Q: What does MACE-MPA-0 (machine-learned potential) give for the Ti-Pd-Pt-In compound Ti3Pd2PtIn3 in No. 189?
A: The atomic volume is 17.9 A^3/atom.

Q: What does vdW-DF2 give for the Zr-Ti-Nb-Bi compound Zr4Ti2NbBi in No. 38?
A: The atomic volume is 22.8 A^3/atom.

Task: estimate the DFT (r2SCAN) result for the Ta-Nb-Mn compound Ta2Nb2Mn in No. 139.
Answer: atomic volume 16.4 A^3/atom

Task: estimate the DFT-PBEsol result for MgZn3Mo4O16 in C2.
Answer: atomic volume 10.8 A^3/atom

Q: What does PET-OMat-S (machine-learned potential) give for Sc2Fe2CSn2 in No. 12?
A: The atomic volume is 16.9 A^3/atom.

Q: What does MACE-MPA-0 (machine-learned potential) give for the Co-Pt-Ni compound Co2PtNi8 in No. 12?
A: The atomic volume is 11.4 A^3/atom.

Q: What does DFT (r2SCAN) give for the Mo-Pd-Pt compound Mo4Pd5Pt3 in No. 5?
A: The atomic volume is 15.0 A^3/atom.

Task: estimate the rVV10 result for the vanadium chromium sulfide V2CrS6 in No. 12.
Answer: atomic volume 18.0 A^3/atom

Q: What does DFT (r2SCAN) give for In2La2TlRb3O8 in No. 12?
A: The atomic volume is 17.6 A^3/atom.

Q: What does EAM (force field) give for the Au-Cu compound AuCu4 in No. 139 (remark: doubtful: it relaxed to a cell whose proportions differ from the given one's by over 8%)?
A: The atomic volume is 12.6 A^3/atom.

Q: What does MACE-MPA-0 (machine-learned potential) give for BaSrAu4Al2Sn2 in Imma?
A: The atomic volume is 24.6 A^3/atom.

Task: estimate the MACE-MPA-0 (machine-learned potential) result for the Sr-Ag-Zn compound Sr2Ag2Zn in No. 12.
Answer: atomic volume 27.9 A^3/atom

Q: What does DFT (r2SCAN) give for InScKCsO4 in No. 2?
A: The atomic volume is 15.6 A^3/atom.

Task: estimate the r2SCAN+rVV10 result for SrNiF6 in R-3m.
Answer: atomic volume 11.8 A^3/atom
As measured, it has a volume of 12.02 Å³/atom (diffraction).

Task: estimate the PET-OMat-S (machine-learned potential) result for the silver aluminum indium selenide Ag4Al3InSe8 in No. 5.
Answer: atomic volume 26.2 A^3/atom

Q: What does PET-MAD-S 1.6 (machine-learned potential) give for half-Heusler RhZrSb?
A: The atomic volume is 20.8 A^3/atom.

Q: What does hybrid DFT (HSE06) give for the strontium magnesium germanide SrMgGe in No. 62?
A: The atomic volume is 25.8 A^3/atom.

Task: estimate the DFT (r2SCAN) result for the Ti-Co-Pt-Al compound Ti3Co3Pt2Al2 in No. 12.
Answer: atomic volume 13.8 A^3/atom

Q: What does DFT-PBEsol give for the niobium vanadium molybdenum silicide Nb3VMo2Si2 in No. 25?
A: The atomic volume is 15.0 A^3/atom.

Q: What does DFT (r2SCAN) give for CaAu2Si2 in I4/mmm?
A: The atomic volume is 18.8 A^3/atom.
Experiment gives CaAu2Si2 (I4/mmm) a volume of 18.70 Å³/atom (diffraction).

Q: What does PET-MAD-S 1.6 (machine-learned potential) give for the scandium titanium arsenide Sc5Ti3As8 in No. 8?
A: The atomic volume is 19.5 A^3/atom.

Task: estimate the MEAM (force field) result for CoPt in P4/nmm.
Answer: atomic volume 13.3 A^3/atom
Experiment gives CoPt (P4/mmm) a volume of 13.34 Å³/atom (diffraction).

Task: estimate the AM05 result for BeNa2GeSe4 in No. 82.
Answer: atomic volume 24.3 A^3/atom

Task: estimate the DFT (r2SCAN) result for the Ag-Au-Al compound Ag4Au4Al in No. 8.
Answer: atomic volume 17.1 A^3/atom